PBE0 gives AuFrSe [Cmcm, No. 63] a calculated minimum direct band gap of 2.818 eV.
optB86b-vdW gives ScLuRb2S4 [P-3m1, No. 164] a calculated minimum direct band gap of 2.431 eV.
HSE06 hybrid DFT predicts that Al2GaB2N5 [Imm2, No. 44] has a calculated minimum direct band gap of 4.112 eV.
Measurements on unstrained ZnTe (F-43m) find a band gap of 2.26 eV (bulk). optB86b-vdW predicts that ZnTe [P6422] (+6.75% shear strain between [0001] and [1-100]) has a calculated minimum direct band gap of 0.316 eV.
r2SCAN meta-GGA predicts that CdAg2SiTe4 [I-42m, No. 121] has a calculated minimum direct band gap of 0.643 eV.
DD-RSH-CAM predicts that MgBeSe2 [I-42d, No. 122] has a calculated minimum direct band gap of 4.281 eV.
vdW-DF-cx predicts that HfSrSi2O7 [Cmcm, No. 63] has a calculated minimum direct band gap of 4.797 eV.
evGW0@r2SCAN predicts that Sc2CuAgSe4 [I-42m, No. 121] has a calculated minimum direct band gap of 2.543 eV.
As measured, In0.5Ga0.5N (alloy, wurtzite, P63mc) has a band gap of 1.75 eV (film, 295 K, optical absorption). HSE06 hybrid DFT predicts that InGaN2 [R3m] has a calculated minimum direct band gap of 1.185 eV.
HSE06 hybrid DFT gives Rb2SeI4 [I4/mmm, No. 139] (at the lattice parameters of K2SeI4) a calculated minimum direct band gap of 2.538 eV.
HSE06 hybrid DFT gives Ga2AlPAs2 [P3m1] a calculated minimum direct band gap of 2.015 eV.
HSE06 hybrid DFT predicts that InIrFeZr [F-43m, No. 216] has a calculated minimum direct band gap of 1.010 eV, a G_VRH of 115.6 GPa, an E_VRH of 288.8 GPa, a C11 of 309.4 GPa, a C12 of 133.3 GPa and a C44 of 138.7 GPa.
PBEsol+D3(BJ) predicts that H2InCl5 [P1, No. 1] has a calculated minimum direct band gap of 3.208 eV.
SCAN+rVV10 predicts that half-Heusler IrZrAs [F-43m, No. 216] has a calculated minimum direct band gap of 0.402 eV.
DFT-LDA predicts that BeHg3TeS3 [R3m] (-0.8% uniaxial strain along [1-100]) has a calculated minimum direct band gap of 0.458 eV.
r2SCAN+D3(BJ) predicts that ordered Sn0.75Ge0.25S0.5Se1.5 [P3m1, No. 156] (uniaxial ε_[1-100] = +2.4%, ε⊥ = 0) has a calculated minimum direct band gap of 0.687 eV.
GW (G0W0@r2SCAN) predicts that Sr3AsSb [Pmmn, No. 59] has a calculated minimum direct band gap of 1.674 eV.
DFT-LDA predicts that NbRb2SeCl5 [I4mm, No. 107] (external pressure of 6 GPa) has a calculated minimum direct band gap of 1.121 eV.
DFT-LDA gives ordered Sr0.5Ca0.5Bi2O4 [Cm, No. 8] (+1.2% isotropic strain within the (100) plane) a calculated minimum direct band gap of 2.629 eV.
SCAN0 gives ordered Hf0.5Zr0.5O2 [P-4m2, No. 115] a calculated minimum direct band gap of 7.175 eV.
HSE06 hybrid DFT predicts that ordered Ga0.8Al0.2As0.6Sb0.4 [R3m, No. 160] (-1.2% isotropic strain within the (10-10) plane) has a calculated minimum direct band gap of 0.406 eV, a strain energy of 3.256 meV atom⁻¹ and a mean in-plane stress σ∥ (positive = tensile) of -1.729 GPa.
HISS gives SnSb2Te4 [R-3m, No. 166] (+2.4% biaxial (0001) strain at constant perpendicular cell length) a calculated minimum direct band gap of 0.703 eV.
HSE03 predicts that Tl2PdF6 [Fm-3m, No. 225] has a calculated minimum direct band gap of 2.721 eV.
DD-r2SCANH predicts that IrTaSi [F-43m, No. 216] (-2.25% biaxial (001) strain at constant perpendicular cell length) has a calculated minimum direct band gap of 1.881 eV.